Calculations on lithium hydride (LiH) (Fm-3m) with GW (G₀W₀@PBE) yield a calculated band-gap energy of 4.82 eV. With DFT-r2SCAN, we obtain for ordered CdS0.6Se0.4 (R3m) a calculated band-gap energy of 1.23 eV. Calculations on Al3Ti2N3O4 (I-4m2) with DFT (LDA) yield a calculated band-gap energy of 0.00 eV. With DFT-PBE, we obtain for a sheet of ZnO (remark: doubtful) a calculated band-gap energy of 0.70 eV. Calculations on SnPbSTe (R3m) (external pressure of 4.5 GPa) with rev-vdW-DF2 (remark: doubtful: the gap is so narrow that the bands may be crossed or inverted) yield a calculated band-gap energy of 0.11 eV. Calculations on Cs2NaSbCl6 (P4/mmm) (P4/mmm ordered phase, 33% dissimilar pairs) with HSEsol yield a calculated band-gap energy of 1.07 eV. With DFT-HSE06, we obtain for Cs2LiVS4 (Fddd) a calculated band-gap energy of 2.65 eV. Calculations on Bi3AlO6 (R3) with DFT-HSE06 yield a calculated band-gap energy of 3.42 eV. Calculations on BaSrHf2O6 (P4/mmm) with vdW-DF-cx yield a calculated band-gap energy of 3.53 eV. With r2SCAN+rVV10, we obtain for MgHgW2O8 (P2) a calculated band-gap energy of 2.80 eV. With PBE0@PBE, we obtain for hexagonal lanthanum trichloride (P6_3/m) (external pressure of 8 GPa) a calculated band-gap energy of 7.35 eV. When LaCl3 (P63/m) at ambient pressure is measured, the optical gap is 6.53 eV (10 K, luminescence excitation spectrum). Calculations on wurtzite ZnS (P63mc) with DFT (LDA) yield a calculated band-gap energy of 1.81 eV. In the lab, ZnS (P63mc) shows a band gap of 3.91 eV (2H, 2 K, gap at Gamma). With PW91, we obtain for cubic barium metatitanate (Pm-3m) (-0.75% biaxial strain parallel to (110)) a calculated band-gap energy of 1.81 eV. In the lab, unstrained BaTiO3 (Pm-3m) shows a band gap of 3.41 eV (thermal gap from high-temperature equilibrium conductivity (above 600 C), conductivity minimum vs PO2). Calculations on titanium(IV) oxide (TiO2) (P4_2/nmc) (external pressure of 8 GPa) with HSEsol yield a calculated band-gap energy of 3.84 eV. As measured, TiO2 (anatase, I41/amd) at ambient pressure has a band gap of 3.2 eV (bulk value). With revTPSS, we obtain for TaVCN (P31m) a calculated band-gap energy of 0.00 eV. Calculations on cubic hafnium(IV) oxide with DFT-HSE06 yield a calculated band-gap energy of 5.48 eV. In the lab, HfO2 (phase not stated) shows a band gap of 6.0 eV (gate oxide).